* HfTiZn in P4/nmm: vdW-DF3-opt2 mean atomic volume 17 Å^3/atom
* YNiHgGe2 in I-4m2: LDA mean atomic volume 18 Å^3/atom
* RbCa<sub>2</sub>TaO<sub>5</sub> in Immm: optB88-vdW mean atomic volume 15 Å^3/atom
* Ca<sub>2</sub>NiPd in Fm-3m: r2SCAN mean atomic volume 21 Å^3/atom
* Mg<sub>2</sub>Zn<sub>3</sub>CdSe<sub>4</sub>Te<sub>2</sub> in P1: r2SCAN mean atomic volume 27 Å^3/atom
* rhombohedral KNbO<sub>3</sub>: SevenNet-l3i5 (machine-learned potential) mean atomic volume 14 Å^3/atom [observed: KNbO3 (P4mm): volume = 12.98 Å³/atom (diffraction)]
* ordered Hf<sub>0.5</sub>Zr<sub>0.25</sub>Ti<sub>0.25</sub>O<sub>2</sub> in Imm2: PBEsol mean atomic volume 12 Å^3/atom
* TaNi<sub>2</sub>Si<sub>2</sub> in I4/mmm: r2SCAN mean atomic volume 13 Å^3/atom
* ordered CaCu<sub>2</sub>Te<sub>1.5</sub>Se<sub>0.5</sub> in Cm: HSE06 mean atomic volume 23 Å^3/atom
* B2 NiAl in Pm-3m: PET-OMat-S (machine-learned potential) mean atomic volume 12 Å^3/atom [observed: volume = 11.96 Å³/atom (diffraction)]
* PtSSe in P3m1: r²SCAN+D3(BJ) mean atomic volume 20 Å^3/atom
* MgRuAl in Pmmm: LDA mean atomic volume 18 Å^3/atom